Calculated properties

rhombohedral Rh7CrMn6La2O24 [R-3] was studied in hybrid DFT (HSE06), where its volume per atom equals 10 A^3/atom. Within r2SCAN+rVV10, orthorhombic AlZnAsS [Pmn2_1] is found to have a volume per atom of 21 A^3/atom. Within DFT (r2SCAN), monoclinic In9BaLi3 [C2/m] is found to have a volume per atom of 24 A^3/atom. Within r2SCAN+rVV10, rhombohedral IrDy6O12 [R-3] is found to have a volume per atom of 13 A^3/atom. orthorhombic IrTaSi [Pnma] was studied in DFT (r2SCAN), where its volume per atom equals 15 A^3/atom. Experiment gives it a volume of 14.64 Å³/atom (diffraction). cubic Sn4Pd8DyLi3 [Pm-3m] was studied in DFT (r2SCAN), where its volume per atom equals 17 A^3/atom. tetragonal InPd6Ta [P4/mmm] was studied in DFT (r2SCAN), where its volume per atom equals 16 A^3/atom. Within DFT (r2SCAN), orthorhombic Ti2BN [Cmcm] is found to have a volume per atom of 10 A^3/atom. monoclinic Pt2AgSe4 [P2/m] was studied in r2SCAN+rVV10, where its volume per atom equals 22 A^3/atom. MgCu2-type Pd2Ba was studied in DFT (r2SCAN), where its volume per atom equals 21 A^3/atom. monoclinic Al16Ta8C21 [Cm] (non-spin-polarized) was studied in DFT (r2SCAN), where its volume per atom equals 11 A^3/atom. Within DFT (r2SCAN), Mg2AlCr3S8 [R-3m] is found to have a volume per atom of 19 A^3/atom. Within DFT (r2SCAN), Bi6PuO12 [R-3] is found to have a volume per atom of 16 A^3/atom. Within DFT (r2SCAN), orthorhombic Ni12ScB6 [Cmc2_1] is found to have a volume per atom of 10 A^3/atom. Within DFT (r2SCAN), orthorhombic CdCa2SbP [Cmc2_1] is found to have a volume per atom of 26 A^3/atom. Within r2SCAN+rVV10, high-pressure orthorhombic FeP4 is found to have a volume per atom of 14 A^3/atom. When it is measured, the volume is 14.13 Å³/atom (diffraction). BaMg2O3 [Immm] was studied in r2SCAN+rVV10, where its volume per atom equals 13 A^3/atom. Within DFT (r2SCAN), tetragonal Al4PtOs3 [P4/mmm] is found to have a volume per atom of 14 A^3/atom. Within r2SCAN+rVV10, Y2ZrN [Immm] is found to have a volume per atom of 22 A^3/atom. Within DFT (r2SCAN), trigonal ZnRhTi [P-3m1] is found to have a volume per atom of 14 A^3/atom. Within r2SCAN+rVV10, Zn4TeS3 [P-43m] is found to have a volume per atom of 21 A^3/atom. Within DFT (r2SCAN), monticellite (MgCaSiO4) is found to have a volume per atom of 12 A^3/atom. When it is measured, the volume is 12.20 Å³/atom (diffraction). Within hybrid DFT (HSE06), triclinic Ga7InO12 [P-1] is found to have a volume per atom of 11 A^3/atom. rhombohedral MgAg6F12 [R-3] was studied in r2SCAN+rVV10, where its volume per atom equals 14 A^3/atom.